formula	space group	system	method	remark	result	observed
FeCo5Al4	-	(110) film, about 8 Å thick, with Sn for the outermost Al	vdW-DF2	-	vacuum work function 4.6 eV	-
LaScZn2	P4/mmm	-	DFT (r2SCAN)	-	N(E) within ~0.4 eV of E_F 0.860 states/eV per atom	-
Ag2S2SeTe	Cmc21	-	PET-OMAD-S (machine-learned potential)	without LO-TO splitting	top zone-centre optical mode 318 1/cm	-
Ag2In5Sr	Immm	-	DFT-PBEsol	-	volume 24 Å³ per atom	-
GeK2MgS4 (100) surface	I-42m	slab thickness = 7.6 Å	hybrid DFT (HSE06)	-	computed smallest direct gap 4.156 eV	-
Ir4NiRu4	I4/mmm	-	DFT-PBEsol	-	lowest zone-centre optic mode frequency (negative when imaginary) 128.0 1/cm	-
InPtZr6	Pm-3	point defect V(Pt) (q = 0), 32-atom cell, μ_i = μ_i(pure element)	DFT (r2SCAN)	-	formation energy 5.1 eV	-
Co2Ni3Pt (0001) surface	R-3m	slab thickness = 6.2 Å	DFT (r2SCAN)	-	N(E) within ~0.2 eV of E_F 0.885 states/eV per atom; largest single-site spin moment (m_max) 2.059 μB	-
AlB2-type B2Cr (11-20) surface	-	slab thickness = 4.4 Å	DFT-PBEsol	-	N(E) within ~0.2 eV of E_F 0.531 states/eV per atom; DOS spin polarization near E_F 20.96 %; largest single-site spin moment (m_max) 0.410 μB	-
Sr2NiCu	-	(10-10) film, about 7 Å thick (on the ordered crystal's own axes), with Co for the outermost Cu	hybrid DFT (HSE06)	doubtful	N(E) within ~0.2 eV of E_F 0.566 states/eV per atom; DOS spin polarization near E_F 11.04 %	-
HfPt2S10Ta2	P-1	-	HSE06+D3(BJ)	-	N(E) within ~0.4 eV of E_F 0.217 states/eV per atom	-
EuI2	Pbca	-	DFT-PBEsol	-	lattice constant a 7.702 Å; lattice parameter b 14.76 Å; unit cell dimension c 8.077 Å; mass per unit volume 5.870 g/cm^3; mean nearest-neighbour distance 3.231 Å; minimum interatomic distance 3.209 Å	a = 7.83 Å (X-ray diffraction, on the paper's own axes), density = 5.503 g/cm³ (orthorhombic)
CoCu2	P-6m2	(11-20) surface, 4.9 Å film	EAM (force field)	-	surface formation energy 1.9 J m-2	-
In2LaPdRh (100) surface	P4/nmm	slab thickness = 4.5 Å	hybrid DFT (HSE06)	doubtful: it includes the strain energy of another functional's geometry	surface formation energy 0.9 J m-2	-
Au3In2Pd6Sb (001) surface	Immm	slab thickness = 12.9 Å	EV93	-	computed band-gap energy 0.0 eV	-
YbCr2Si2	I4/mmm	-	DFT (r2SCAN)	4f moments left out	N(E) within ~0.4 eV of E_F 0.635 states/eV per atom; DOS spin polarization near E_F 26.08 %; largest single-site spin moment (m_max) 0.312 μB	-
Cu6Zn (10-11) surface	R-3	slab thickness = 8.5 Å	hybrid DFT (HSE06)	-	vacuum work function 4.1 eV	-
CaK2S4Sn2 (100) surface	C2/m	slab thickness = 6.5 Å	TM	-	EA 2.4 eV	-
Sc3In2GaN6	Amm2	neutral Sc vacancy (site 3 of 3), 24-atom cell	hybrid DFT (HSE06)	doubtful	net spin magnetic moment per cell 2.999 μB; largest single-site spin moment (m_max) 0.475 μB	-
Al5As4In2Sb3	Cm	-	DFT (r2SCAN)	-	computed electronic gap between occupied and empty levels 0.070 eV	-
Ni6TiSi4	P-6m2	-	DFT (r2SCAN)	-	mass per unit volume 6.595 g/cm^3; mean nearest-neighbour distance 2.280 Å; lattice constant a 6.529 Å; unit cell dimension c 3.495 Å; mean Si–neighbor distance (6 nearest neighbors) 2.298 Å	-
O5RuW (100) surface	Pmma	slab thickness = 7.7 Å	rev-vdW-DF2	-	vacuum work function 4.8 eV	-
MnP-type SV	-	-	DFT (LDA)	-	R(589 nm) 51.34 %; refractive index at 589 nm 3.137; 589 nm extinction coefficient 2.945; refractive index at 193 nm 2.327; 193 nm extinction coefficient 2.147	-
SbScV	Pnma	-	MACE-MPA-0 (machine-learned potential)	-	polycrystalline shear modulus in the Voigt-Reuss-Hill approximation 35.96 GPa; Hill Young's modulus E_H 94.93 GPa; Poisson's ratio ν_H in the Hill approximation 0.320; polycrystalline longitudinal sound velocity 4.695 km s⁻¹; shear sound speed (polycrystalline) 2.416 km s⁻¹; Θ_D (elastic) 299.0 K	-
Br4Cl2Cs2Po	I4/mmm	-	r²SCAN+D4	-	computed largest energy gap near the Fermi level 2.945 eV; computed electronic gap between occupied and empty levels 2.945 eV	-
Hg3Se2Te2Zn	R3m	point defect V(Zn) (q = 0), 32-atom cell, μ_i = μ_i(pure element)	hybrid DFT (HSE06)	doubtful: it includes the strain energy of another functional's geometry	formation energy 2.5 eV	-
ZrPbO4	I41/a	(110) surface, 7.4 Å film	DFT (r2SCAN)	-	surface formation energy 1.1 J m-2	-
Ru4Sn6Y	I-42m	-	HISS	-	N(E) within ~0.4 eV of E_F 0.432 states/eV per atom	-
ordered BaS0.8Te0.2	Immm	-	DFT-PBEsol	-	computed band-gap energy 1.6 eV	-
Br4CaRb2 (010) surface	C2/m	slab thickness = 10.8 Å	r²SCAN+rVV10+SOC	-	ionisation energy 6.2 eV	-
ordered In0.4Al0.6Sb	Imm2	-	rev-vdW-DF2	-	computed band-gap energy 0.5 eV	-
Ca4Ga3Mg	P4/mmm	point defect V(Ga) (q = 0) (site 3 of 3), 32-atom simulation cell	DFT (LDA)	-	N(E) within ~0.4 eV of E_F 0.572 states/eV per atom	-